Calculated properties

With r2SCAN, we obtain for PdAu6In (space group Amm2) a minimum Au–Au interatomic distance of 2.83 angstrom and a minimum palladium–indium bond distance d_min of 2.87 angstrom.

With r2SCAN+rVV10 shifted to the HSE06 gap, we obtain for C10H14N8O2 (space group P-1) a refractive index at 589 nm for light polarized at 30° to b of 1.56, a real part of the refractive index at 589 nm with the electric field 27° off the a axis of 1.98 and a refractive index (589 nm, 44° from c) of 2.71.

Calculations on Cs2PoSe (space group Pnma) with r2SCAN+rVV10 yield a Se-site Vzz of -23.9 ×10²¹ V/m² and a quadrupole asymmetry parameter for selenium of 0.65.

With r2SCAN, we obtain for ScRh3 (space group P6_3/mmc) a ΔEf of -0.62 eV atom⁻¹. In the lab, ScRh3 (Pm-3m) shows a formation enthalpy of -207 kJ/mol, or -0.536 eV per atom (give or take 0.015, by direct synthesis calorimetry).

With r2SCAN+rVV10, we obtain for MnTaSe4 (space group C2/m) a mean atomic volume of 22.4 Å3/atom.

With r2SCAN+rVV10 shifted to the HSE06 gap, we obtain for C6HCl6N (space group Pbcm) a photon energy at which the direct absorption coefficient reaches 1 μm⁻¹ of 4.43 eV, a computed onset energy in excess of the band gap Eg of 0.10 eV, a photon energy at which the direct absorption coefficient reaches 10 μm⁻¹ of 4.49 eV, a direct-transition absorption coefficient α(589 nm) of 0.00 per μm and a theoretical maximum power conversion efficiency of a 0.5 μm thick solar cell from direct absorption of 0.0 %.

With r2SCAN, we obtain for TiVW6 (space group P4/mmm) a bare Drude plasma energy of 6.79 eV, a position of the lowest plasmon resonance of 15.64 eV, a localized surface plasmon resonance quality factor −ε1/ε2 at 633 nm of 0.08, an opaque-surface solar absorptance α_sol of 36 %, a visible light transmittance of a 10 nm film of 20 % and a hyperbolic bandwidth of 0.00 eV.

Calculations on LaCeI5 (space group P2_1/m) with r2SCAN+rVV10 yield a La-site Vzz of -4.34 ×10²¹ V/m², a quadrupole asymmetry parameter for lanthanum of 0.47, an absolute value of the nuclear quadrupole coupling constant of lanthanum of 21.6 MHz and a frequency of the uppermost La NQR line of 4.52 MHz.

With r2SCAN, we obtain for LaScAs2 (space group R-3m) an electron occupation of the 4p subshell per arsenic atom of 4.0 and a barycentre of the filled part of the As 4p band referenced to the Fermi energy of -2.05 eV.

With r2SCAN, we obtain for YPt7Si2 (space group I4/mmm) a stiffness matrix element C11 of 294 GPa, a stiffness matrix element C12 of 196 GPa, a stiffness matrix element C13 of 145 GPa, a stiffness matrix element C33 of 320 GPa, a stiffness matrix element C44 of 55.0 GPa and a stiffness matrix element C66 of 129 GPa.

Calculations on NaCa2OsO6 (space group P2_1/c) with r2SCAN yield a Ca-3d N(EF) per eV per Ca atom of 0.026, an Os-5d N(EF) per eV per Os atom of 0.70 and an O-2p N(EF) per eV per O atom of 0.12.

With r2SCAN, we obtain for Pt2InS3 (space group P-3m1) a L* (CIELAB colour) of 67, an a* coordinate in CIELAB color space of -2, a b* of -4 and a C*ab of 4.